Calculated properties

Cu2GaAlS4 (space group I-4, #82); HSE06+D3; calculated energy band gap 2.80 eV
Sb4As2S3 (space group P-3m1, #164); HSE06+D3; calculated energy band gap 0.47 eV
LaMgGa (space group P-62m, #189); HSEsol; calculated energy band gap 0.00 eV
Ag3Hg2In3Te8 (space group P-4); QSGW; calculated energy band gap 0.90 eV
KLiBi2S4 (space group Cmcm); HSE06; calculated energy band gap 1.47 eV
Ag2CdZn3Ga2S8 (space group P1); r2SCAN+rVV10; calculated energy band gap 2.00 eV
Lu8Y7MoO24 (space group P-3m1, #164); r2SCAN0; calculated energy band gap 3.64 eV
Ba16Al31BO64 (space group P1); r2SCAN; calculated energy band gap 4.59 eV
GaHf23N12 (space group Pmm2, #25); r2SCAN; calculated energy band gap 0.00 eV
BaSr3Ti4O12 (space group I4mm, #107); HSE06; calculated energy band gap 3.34 eV; vs measured: Ba0.25Sr0.75TiO3 (alloy, Pm-3m): band gap 3.4 eV (film, UV-vis spectrophotometry)
Zn2GaAsN4 (space group Pmn21, #31); G0W0 with spin-orbit coupling; calculated energy band gap 2.99 eV
Y15WO18(O2)7 (space group Cm, #8); HSE06; calculated energy band gap 2.33 eV